{"formula": "MgY2", "sg": "P4/mmm", "xc": "DFT (LDA)", "density of states N(E) averaged over approximately EF ± 0.4 eV [states/eV per atom]": 1.313}
{"formula": "Al4AsNP2", "sg": "Pmm2", "xc": "DFT (LDA)", "formation enthalpy [eV/atom]": -0.64}
{"formula": "Al4GaPSb4", "sg": "R3m", "xc": "r2SCAN+SOC", "formation enthalpy [eV/atom]": -0.30}
{"formula": "CoF6Pt", "sg": "R-3", "case": "biaxial ε∥ = +1.6%, (10-10) plane", "xc": "SevenNet-l3i5 (machine-learned potential)", "minimum optical phonon frequency ω_min at the Γ point (imaginary modes negative) [cm^-1]": 87.30}
{"formula": "In3SbAs2", "sg": "I-4m2", "xc": "DFT (r2SCAN)", "minimum optical phonon frequency ω_min at the Γ point (imaginary modes negative) [cm^-1]": 43.64, "average lattice thermal conductivity at room temperature [W/m-K]": 12.96, "κ_lat ⊥ c at room temperature [W/m-K]": 14.05, "lattice thermal conductivity parallel to c (300 K) [W/m-K]": 10.79, "directionally averaged lattice thermal conductivity at room temperature without isotope scattering [W/m-K]": 13.00}
{"formula": "BeMgSe3Zn", "sg": "P3m1", "xc": "PBEsol+D3(BJ)", "calculated lowest direct bandgap [eV]": 2.175}
{"formula": "Cs5RbAu2Br4", "sg": "C2", "xc": "MACE-MPA-0 (machine-learned potential)", "formation enthalpy [eV/atom]": -1.38}
{"formula": "InN2Sc", "sg": "P3m1", "case": "at 4 GPa", "xc": "DFT-PBEsol", "remark": "without LO-TO splitting", "highest-frequency Γ mode without LO–TO splitting [cm^-1]": 573}
{"formula": "O4PtRu", "sg": "Cmmm", "case": "biaxial ε∥ = +1.2%, (001) plane", "xc": "AM05", "density of states N(E) averaged over approximately EF ± 0.2 eV [states/eV per atom]": 0.638, "energy relative to the unstrained structure [meV/atom]": 3.192, "⟨σ∥⟩ (tension positive) [GPa]": 4.437}
{"formula": "Pb4SnTe5", "sg": "C2/m", "xc": "GFN1-xTB (tight binding)", "bulk elastic modulus [GPa]": 98}
{"formula": "CdMgSe3Sn", "sg": "Cm", "xc": "r2SCAN+D3(BJ)-ATM", "average volume per atom [Å³ per atom]": 23.4}
{"formula": "In2SSn", "sg": "I-42d", "case": "+1.5% biaxial strain parallel to (001), zero out-of-plane strain", "xc": "DFT (LDA)", "energy relative to the unstrained structure [meV/atom]": 3.600, "⟨σ∥⟩ (tension positive) [GPa]": 1.387}
{"formula": "zinc-blende HgTe", "case": "at 4 GPa", "xc": "DFT (LDA)", "average volume per atom [Å³ per atom]": 31.3, "experimental value": "HgTe (F-43m) at ambient pressure: volume = 33.85 Å³/atom (diffraction)"}
{"formula": "SrCu2GeS2Se2", "sg": "C2", "xc": "PET-OMat-S (machine-learned potential)", "average volume per atom [Å³ per atom]": 23.0}
{"formula": "Co4Zn", "sg": "I4/m", "case": "at 12 GPa", "xc": "DFT (LDA)", "net spin moment [μB/atom]": 1.08}
{"formula": "stannite Cu2GeTe4Zn", "case": "+1.5% [100] uniaxial strain", "xc": "DFT-PBEsol", "remark": "without LO-TO splitting", "highest-frequency Γ mode without LO–TO splitting [cm^-1]": 219}